Calculated properties

At the rev-vdW-DF2 level, silane (C2/c) (pressure: 6 GPa) shows a calculated band gap of 4.07 eV.
According to HSE06 hybrid DFT, PdAuSn4 (P4/mmm) has a calculated band gap of 0.00 eV.
At the r2SCAN meta-GGA level, ordered Sn0.2Ge0.2Si0.6 (Imm2) shows a calculated band gap of 0.54 eV.
At the r2SCAN meta-GGA level, antiperovskite GeOSr3 (Pnma) shows a calculated band gap of 0.65 eV.
At the HSEsol level, 6R-tantalum diselenide (R3m) (+1% (0001) biaxial strain, out-of-plane dimension fixed) shows a calculated band gap of 0.00 eV. Experimentally, unstrained TaSe2 (phase not stated) has a band gap of 0 eV (a metal, no gap).
According to r²SCAN-L, intermetallic Pd5Ag (C2/m) (-2% equibiaxial strain in (001)) has a calculated band gap of 0.00 eV.
At the DFT (PBEsol) level, CoNi2Al (P4/mmm) (on the lattice of CoNi2Ga) shows a calculated band gap of 0.00 eV.
At the optB88-vdW level, the vanadium cobalt nickel silicide V2CoNiSi2 (P-4m2) (+1% (001) biaxial strain, out-of-plane dimension fixed) shows a calculated band gap of 0.00 eV.
According to r2SCAN meta-GGA, intermetallic Y2Pt10In3Ga (Amm2) (at the lattice parameters of Y2Pt10Al3Ga) has a calculated band gap of 0.00 eV.
According to DFT (PBEsol), intermetallic Nb2TaMo6 (C2/m) (uniaxially strained by -4.5% along [100]) has a calculated band gap of 0.00 eV.
At the DFT (PBEsol) level, MnP-type tungsten phosphide (uniaxially strained by -0.75% along [010]) shows a calculated band gap of 0.00 eV. Experiment gives unstrained WP (Pnma) a band gap of 0 eV (a metal, no gap).
At the r2SCAN meta-GGA level, intermetallic W4IrPt3 (Fmm2) shows a calculated band gap of 0.00 eV.
At the PBEsol+DMFT level, the potassium copper gallium fluoride KCuGaF6 (C2) shows a calculated band gap of 6.55 eV.
According to r2SCAN meta-GGA, the rhenium palladium germanide RePd5Ge (P4/mmm) (at the lattice parameters of RePd5Si) has a calculated band gap of 0.00 eV.
At the GW (G0W0 from r²SCAN) level, Cd6S5Te (R3) shows a calculated band gap of 1.89 eV.
According to GW (G0W0 from HSE06), the cesium niobium oxide Cs3NbO8 (I-42m) has a calculated band gap of 6.08 eV.